DFT results

In the lab, TaNO (P21/c) shows a band gap of 2.4 eV (powder, diffuse reflectance).
Task: estimate the MVS result for β-TaNO (space group P2$_1$/c, No. 14).
Answer: theoretical band gap 2.57 eV